First-principles data

Mo4Pt3Ir (Cmm2); DFT-r2SCAN; phonon-limited resistivity at 300 K: 15.1 μΩ cm
Na2CaHfTe4 (P2/m); DFT-HSE06 (remark: without LO-TO splitting); top optical phonon: 209 cm-1
Cu2AlBS4 (I-4); SevenNet-0 (machine-learned potential); volume: 16.4 Å³/atom
Ti4N3 (Cmmm), under uniaxial strain of -2.25% in the [010] direction; MS-PBEl; density of states within about 0.2 eV of the Fermi level: 0.475 states/eV per atom
AgCuSb (F-43m), (001)-plane biaxial strain: -4.5%; DFT-HSE06; volume: 19.5 Å³/atom
Li3VO4 (P-43m); PET-OMat-S (machine-learned potential); volume: 10.9 Å³/atom; vs measured: Li3VO4 (Pmn21): volume 10.65 Å³/atom (diffraction)
Co2GaGe (Fm-3m); rev-vdW-DF2; density of states within about 0.2 eV of the Fermi level: 0.420 states/eV per atom; mean Fermi velocity: 4.476 10⁵ m/s; spin polarisation near the Fermi level: 25.56 %; largest spin moment on one atom: 0.638 μB
zircon-type LuPO4 (I41/amd); DFT (LDA); energy of formation: -3.32 eV/atom; vs measured: formation enthalpy -1956 kJ/mol (powder, 298.15 K, oxide-melt solution calorimetry)
FeIr2Cd3 (P4/mmm), keeping the FeIr2Al3 lattice; DFT-PBEsol; lowest optical phonon at the zone centre (negative if imaginary): 121.7 cm⁻¹
In3GaN4 (R3m); DFT-r2SCAN (remark: without LO-TO splitting); top optical phonon: 671 cm-1
Sr2AlBiO6 (I4/m); DFT-PBEsol; energy of formation: -2.37 eV/atom
BaCaS2O8 (R-3); MACE-MPA-0 (machine-learned potential); bulk modulus: 43 GPa
TiNbC (I4_1md); DFT-PBEsol (remark: without LO-TO splitting); top optical phonon: 705 cm-1
YPd3P (I4mm); DFT-HSE06; density of states within about 0.2 eV of the Fermi level: 0.468 states/eV per atom; shear modulus (Hill average): 39.46 GPa; Young's modulus (Hill average): 108.0 GPa; elastic constant C11: 158.5 GPa; elastic constant C12: 124.8 GPa; elastic constant C13: 115.4 GPa
In5As2Sb3 (R3m); DFT-r2SCAN (remark: without LO-TO splitting); top optical phonon: 209 cm-1
Ca3Cu2 (P-3m1); r2SCAN+SOC; volume: 26.7 Å³/atom
MnGa2Se4 (I-4), (001)-plane biaxial strain: -1.2%; DFT-r2SCAN; lowest optical phonon at the zone centre (negative if imaginary): 74.98 cm⁻¹
L10 NiFe (P4/mmm); DFT-r2SCAN; volume: 11.2 Å³/atom; vs measured: volume 11.49 Å³/atom (diffraction)
Ag8CuNi (Cmmm), (001)-plane biaxial strain: +3%; DFT-r2SCAN (remark: without LO-TO splitting); top optical phonon: 195 cm-1
La2PSb (P4/mmm); DFT-HSE06; energy of formation: -1.57 eV/atom
scheelite LuNbO4 (I4_1/a); DFT-PBEsol (remark: doubtful); mean electron mass: 2.11 m_e
CrNi5 (Cmmm); HISS (remark: doubtful); volume: 13.0 Å³/atom
CaCu4P2 (R-3m); DFT-r2SCAN (remark: without LO-TO splitting); top optical phonon: 290 cm-1
Mg2AlNbO6 (Fm-3m); DFT-HSE06; theoretical smallest direct gap: 3.157 eV
CaSi2Al2 (P4/nmm); DFT-r2SCAN; density of states within about 0.2 eV of the Fermi level: 0.340 states/eV per atom
TiGaB (P-6m2); OFR2; energy of formation: -0.32 eV/atom
XA-type Fe2CoSi, (001)-plane biaxial strain: -0.75%; DFT-HSE06 (remark: doubtful: the cells may be in different spin or electronic states, so their differences needn't come from the stated change); net moment: 1.75 μB/atom; vs measured: unstrained Fe2CoSi (F-43m): saturation moment per atom 1.22 μB (polycrystal, 5 K, SQUID magnetometry at 5 T)
LaLuS3 (Cmcm); mTASK; mean electron mass: 0.53 m_e
SrHgSn (P6_3mc), +2% uniaxial deformation along [0001], cell otherwise fixed; DFT-r2SCAN; density of states within about 0.2 eV of the Fermi level: 0.149 states/eV per atom; energy relative to the unstrained cell: 0.918 meV/atom; uniaxial stress, positive in tension: 0.484 GPa
cubic Laves phase NbCo2, (001)-plane biaxial strain: +3%; OFR2; volume: 12.6 Å³/atom; vs measured: unstrained NbCo2 (Fd-3m): volume 12.95 Å³/atom (diffraction)
HfFeCoGa (F-43m); AM05; theoretical band gap: 0.00 eV
Hf2InS (R3m); DFT-r2SCAN; energy of formation: -0.83 eV/atom